DFT results

Q: What does rev-vdW-DF2 give for In₂Pb₃S₆ (P3m1, no. 156)?
A: The cell volume per atom is 28.8 Å³/atom.

In experiments on TiLaKO4 (P4/nmm), the volume is 14.20 Å³/atom (298 K, diffraction).
Task: estimate the MACE-MPA-0 (machine-learned potential) result for Ruddlesden–Popper TiLaKO₄.
Answer: cell volume per atom 14.6 Å³/atom

Task: estimate the PBE result for FeMn₃Nd₂Ge₄ (P-4m2, no. 115).
Answer: cell volume per atom 17.5 Å³/atom

Task: estimate the PBEsol result for VNb₂Ta₂N₅ (C2/m, no. 12) (at 6 GPa).
Answer: cell volume per atom 10.0 Å³/atom

Task: estimate the PBE result for ordered Zr₀.₂₅Hf₀.₇₅O₂ (C222, no. 21).
Answer: cell volume per atom 14.3 Å³/atom

Task: estimate the PBE result for AlTa (P4/mmm, no. 123).
Answer: cell volume per atom 16.7 Å³/atom

In experiments on GaS (P63/mmc), the volume is 21.57 Å³/atom (diffraction).
Task: estimate the PBE+D3(BJ) result for GaS (P6₃mc, no. 186).
Answer: cell volume per atom 21.7 Å³/atom

Q: What does PBEsol give for HoCs₃Br₆ (Fm-3m, no. 225) (at 1.5 GPa)?
A: The cell volume per atom is 41.1 Å³/atom.

Task: estimate the rigid-ion Morse (force field) result for Mg2Zn3O5 (I-4m2) (+0.75% uniaxial strain along [001]).
Answer: cell volume per atom 11.8 Å³/atom

Task: estimate the LDA result for ordered InP₀.₅As₀.₅ (P-4m2, no. 115) (+2% biaxial strain in the (001) plane).
Answer: cell volume per atom 26.4 Å³/atom

Q: What does PET-OMAD-S (machine-learned potential) give for Ti₂ZrBa₃O₉ (Cmmm, no. 65) (+1.6% uniaxial strain along [100])?
A: The cell volume per atom is 13.4 Å³/atom.

As measured, unstrained Cr2O3 (R-3c) has a volume of 9.64 Å³/atom (diffraction).
Task: estimate the rigid-ion Morse (force field) result for α-Cr₂O₃ (-0.5% biaxial strain in the (11-20) plane).
Answer: cell volume per atom 9.8 Å³/atom

Q: What does PBE give for Ga3Al2Sb5 (R3m)?
A: The cell volume per atom is 30.1 Å³/atom.

Task: estimate the PBEsol result for Hf₂CaBaO₆ (Pmm2, no. 25).
Answer: cell volume per atom 14.0 Å³/atom

Task: estimate the SevenNet-l3i5 (machine-learned potential) result for ordered W₀.₂₅Mo₀.₇₅Si₂ (C2/m, no. 12) (-0.8% biaxial strain in the (001) plane).
Answer: cell volume per atom 13.5 Å³/atom

Task: estimate the GFN1-xTB (tight binding) result for ordered Ga₀.₈Al₀.₂P (R3m, no. 160).
Answer: cell volume per atom 22.3 Å³/atom

Task: estimate the PET-OMat-S+D3(BJ) (machine-learned potential) result for GaSc₅LaN₇ (Cm, no. 8).
Answer: cell volume per atom 12.1 Å³/atom

In the lab, Si (Fd-3m) at ambient pressure shows a volume of 20.02 Å³/atom (298 K, diffraction).
Task: estimate the PBE result for Si (C2/m, no. 12) (at 10 GPa).
Answer: cell volume per atom 14.5 Å³/atom

Q: What does PET-OMAD-S (machine-learned potential) give for InMo₃Te₃ (P6₃/m, no. 176) (-1.5% biaxial strain in the (0001) plane)?
A: The cell volume per atom is 24.1 Å³/atom.

Q: What does PBE give for rock-salt HfC?
A: The cell volume per atom is 12.5 Å³/atom.

In experiments on Pb4Pt (P4/nbm) at ambient pressure, the volume is 26.55 Å³/atom (diffraction).
Q: What does PET-OMAD-S (machine-learned potential) give for Pb₄Pt (P4/nbm, no. 125) (at 6 GPa)?
A: The cell volume per atom is 24.4 Å³/atom.

Q: What does PBEsol give for Ti₂SrBaO₆ (Cm, no. 8)?
A: The cell volume per atom is 12.2 Å³/atom.

Task: estimate the PBEsol result for RuGe (Pm-3m).
Answer: cell volume per atom 13.5 Å³/atom

Q: What does WC give for ordered Sn₀.₅Si₀.₅O₂ (P-3m1, no. 164)?
A: The cell volume per atom is 22.6 Å³/atom.

Task: estimate the SevenNet-0 (machine-learned potential) result for Ni₂FeO₄ (Fd-3m, no. 227) (-0.75% biaxial strain in the (001) plane).
Answer: cell volume per atom 10.4 Å³/atom

Q: What does PBE give for ordered Mg₀.₅Zn₀.₅O (R-3m, no. 166)?
A: The cell volume per atom is 9.9 Å³/atom.

Q: What does PET-OMat-S (machine-learned potential) give for Sn₂LaKO₆ (P4/mmm, no. 123) (+2% biaxial strain in the (110) plane)?
A: The cell volume per atom is 14.3 Å³/atom.

Q: What does r2SCAN give for LiAl2 (Fm-3m)?
A: The cell volume per atom is 17.6 Å³/atom.

Q: What does MACE-MPA-0 (machine-learned potential) give for Cs6AuCuO2 (P-6m2)?
A: The cell volume per atom is 39.4 Å³/atom.

Task: estimate the PBE result for B2NAs (R3m).
Answer: cell volume per atom 9.9 Å³/atom

As measured, Ta2O5 (Pmmm) has a volume of 12.73 Å³/atom (diffraction).
Q: What does MACE-MPA-0 (machine-learned potential) give for Ta2O5 (Cmmm)?
A: The cell volume per atom is 14.2 Å³/atom.

Q: What does PBE+D3(BJ) give for ordered AlSe₀.₅S₀.₅ (R3m, no. 160)?
A: The cell volume per atom is 23.0 Å³/atom.